First-principles data

trigonal InBNP (space group P3m1) was studied in GGA-PBEsol (remark: doubtful), where its G_VRH equals 75.58 GPa, its Young's modulus (Voigt–Reuss–Hill average) equals 191.3 GPa, its stiffness matrix element C11 equals 247.5 GPa, its stiffness matrix element C12 equals 74.56 GPa, its stiffness matrix element C13 equals 55.61 GPa and its stiffness matrix element C33 equals 373.1 GPa.
rhombohedral Ga5P4As (space group R3m) was studied in MACE-MPA-0+D3(BJ) (machine-learned potential), where its G_VRH equals 40.40 GPa, its Young's modulus (Voigt–Reuss–Hill average) equals 104.3 GPa, its stiffness matrix element C11 equals 144.9 GPa, its stiffness matrix element C12 equals 56.68 GPa, its stiffness matrix element C13 equals 47.86 GPa and its stiffness matrix element C33 equals 152.2 GPa.
ZnSe was studied in GGA-PBEsol, where its G_VRH equals 28.64 GPa, its Young's modulus (Voigt–Reuss–Hill average) equals 75.07 GPa, its stiffness matrix element C11 equals 89.83 GPa, its stiffness matrix element C12 equals 54.27 GPa and its stiffness matrix element C44 equals 39.41 GPa. Experiment gives it a shear modulus of 29.1 GPa, a Young's modulus of 69.6 GPa, a C11 of 81 GPa (cubic ZnS structure), a C12 of 50.2 GPa (cubic, single crystal, 298 K) and a C44 of 44.1 GPa (cubic ZnS structure).
Within PET-OMat-S (machine-learned potential), orthorhombic Mn6GaAl (space group Cmmm) is found to have a G_VRH of 62.77 GPa and a Young's modulus (Voigt–Reuss–Hill average) of 161.5 GPa.
Within optB88-vdW, SnPtS2Se2 (space group P2/m) is found to have a G_VRH of 24.37 GPa, a Young's modulus (Voigt–Reuss–Hill average) of 61.04 GPa and a Poisson's ratio (Hill) of 0.253.
Within PET-OMAD-S (machine-learned potential), hexagonal NbMoN2 (space group P-6m2) is found to have a G_VRH of 159.3 GPa, a Young's modulus (Voigt–Reuss–Hill average) of 409.1 GPa, a stiffness matrix element C11 of 500.9 GPa, a stiffness matrix element C12 of 193.5 GPa, a stiffness matrix element C13 of 212.6 GPa and a stiffness matrix element C33 of 614.1 GPa.
wurtzite MgO (space group P63mc) (on the lattice of ZnO) was studied in GGA-PBEsol, where its G_VRH equals 49.01 GPa, its Young's modulus (Voigt–Reuss–Hill average) equals 130.0 GPa, its stiffness matrix element C11 equals 198.9 GPa, its stiffness matrix element C12 equals 102.4 GPa and its stiffness matrix element C13 equals 86.44 GPa. When unstrained MgO (rock salt, Fm-3m) is measured, the shear modulus is 130 GPa (293 K). When unstrained MgO (rock-salt, Fm-3m) is measured, the Young's modulus is 300 GPa.
Within PET-MAD-S 1.6 (machine-learned potential), Li2AuGa (space group F-43m) is found to have a G_VRH of 28.70 GPa, a Young's modulus (Voigt–Reuss–Hill average) of 75.03 GPa, a stiffness matrix element C11 of 78.49 GPa, a stiffness matrix element C12 of 57.96 GPa, a stiffness matrix element C44 of 55.36 GPa and a Poisson's ratio (Hill) of 0.307.